DFT results

[GGA-PBE] FeRh8 (space group P-3m1): formation energy = 0.00 eV/atom
[r²SCAN] TaGa3 (space group I4/mmm): formation energy = -0.20 eV/atom
[r²SCAN+rVV10] Cd3GaSb3 (space group Pnma): formation energy = -0.04 eV/atom
[r²SCAN] LiTiOF3 (space group Pna21): formation energy = -3.45 eV/atom
[r²SCAN] RaBaPb2O6 (space group Imm2): formation energy = -1.88 eV/atom
[r²SCAN+rVV10] Cs2Tl3I7 (space group Amm2): formation energy = -0.94 eV/atom
[r²SCAN+U] Ba2BiFeO6 (space group R-3m): formation energy = -2.15 eV/atom
[GGA-PBE] NaMgSb (space group P4/nmm): formation energy = -0.53 eV/atom
[r²SCAN] ordered NiAs0.75P1.25 (space group R3): formation energy = -0.34 eV/atom
[DFT-LDA] Y2AlGe2 (space group Immm): formation energy = -0.84 eV/atom
[r²SCAN] TiGeO4 (space group Cmmm): formation energy = -2.56 eV/atom
[r²SCAN] MnCoPt2Al2 (space group P4/mmm): formation energy = -0.78 eV/atom
[HSEsol] zinc-blende aluminum arsenide (space group F-43m): formation energy = -0.61 eV/atom; vs experiment: formation enthalpy = -116.3 kJ/mol (zincblende, 300 K)
[r²SCANh] BaCd(CO3)2 (space group R-3): formation energy = -1.96 eV/atom
[r²SCAN+rVV10] Cs3KFeSe3 (space group P31c): formation energy = -1.13 eV/atom
[HSEsol] K2CdSnS4 (space group I-42m): formation energy = -0.96 eV/atom
[vdW-DF-cx] ScRhO3 (space group R3c): formation energy = -2.23 eV/atom
[GGA-PBE] CsCl-type IrGa (space group Pm-3m): formation energy = -0.36 eV/atom; vs experiment: formation enthalpy = -86.6 kJ/mol (298 K, direct synthesis calorimetry)
[r²SCAN] Nb3ReFe3 (space group P6/mmm): formation energy = -0.04 eV/atom
[r²SCAN] Na4Pt7Tl2 (space group R-3m), no spin: formation energy = -0.29 eV/atom
[r²SCAN+rVV10] lithium zirconium nitride (Li2ZrN2) (space group P-3m1): formation energy = -1.35 eV/atom
[r²SCAN] Bi2CoRhO6 (space group C2/m): formation energy = -1.13 eV/atom
[GGA-PBE] lithium gallium oxide (LiGaO2) (space group Pna21): formation energy = -2.02 eV/atom
[r²SCAN] LiCuMnS2 (space group Pccm): formation energy = -0.92 eV/atom
[r²SCAN+rVV10] PdPt2S6 (space group P-31m): formation energy = -0.38 eV/atom
[r²SCAN+rVV10] Na3P2S6Cl (space group P1): formation energy = -0.86 eV/atom
[r²SCAN+D3] Ca(OH)Cl·5H2O (space group P1): formation energy = -1.32 eV/atom
[r²SCAN+U] Sr5Co2Fe2O11 (space group Immm): formation energy = -2.32 eV/atom
[r²SCAN+rVV10] CsZnP (space group P4/nmm): formation energy = -0.52 eV/atom
[r²SCAN] Cs2HfSe2S (space group Cmcm): formation energy = -1.65 eV/atom
[GGA-PBE] iron tetrafluoride (FeF4) (space group P-1): formation energy = -1.91 eV/atom
[r²SCAN+rVV10] Li2BeO2 (space group Amm2): formation energy = -2.30 eV/atom